DFT results

Crystal	Symmetry	System	Functional	Remark	Result	lab value
SrBi2O4	#12	-	HSE06	-	calculated max. energy gap near E_F 3.735 eV; calculated energy separation between the highest filled and lowest empty states 3.735 eV	-
Hf5RuRh4	P4/mmm	(110) surface, 4.6 Å film	PBEsol	-	E_surf 1.79 J m-2	-
Rb2Si2Se5	#15	-	PBEsol	-	ΔE_f -0.82 eV atom⁻¹	-
CoSn8	P31m	-	HSE06	-	DOS within ~0.4 eV of E_F 0.487 states/eV per atom	-
Ca2SnS4	#55	(100)-oriented surface, 17.6 Å film	PBEsol	-	IP 5.40 eV	-
Sn3S3Se2Te	#1	Bi_Te defect, 1 in 4	r2SCAN+D3(BJ)-ATM	-	calculated max. energy gap near E_F 0.285 eV; calculated energy separation between the highest filled and lowest empty states 0.000 eV	-
ordered Si0.5Ge0.5	#58	(010)-oriented surface, 11.8 Å film, hydrogen-capped	PET-OMat-S (machine-learned potential)	-	excess energy per unit surface area vs. the bulk and free H2 molecules 0.169 J m-2	-
Y4Pd3Cu	#25	Sc_Y defect (next to 7 Pd), 1 in 16	r2SCAN+SOC	doubtful: it includes the strain energy of another functional's geometry	substitution energy 0.24 eV	-
LaCuSTe	P21/c	-	HSE06	-	density ρ 6.353 g/cm^3; average nearest-neighbor distance 2.542 Å; cell length a 6.516 Å; length of lattice vector b 7.772 Å; length of lattice vector c 7.504 Å; cell angle beta (conventional cell) 94.97 degrees	a = 6.495, b = 7.769, c = 7.466 Å (153 K, X-ray diffraction, on the paper's own axes)
Sr2Au4ZnAl3	#115	-	AM05	-	ΔE_f -0.57 eV atom⁻¹	-
PtPd2Cu9	#123	neutral Va_Cu defect (site 4 of 4), 48-atom cell, from the pure elements	SevenNet-0 (machine-learned potential)	-	E_form 0.98 eV	-
CoPtCuAl5	#99	(110)-oriented surface, 10.0 Å film	HSE12s	doubtful: it includes the strain energy of another functional's geometry	E_surf 1.24 J m-2	-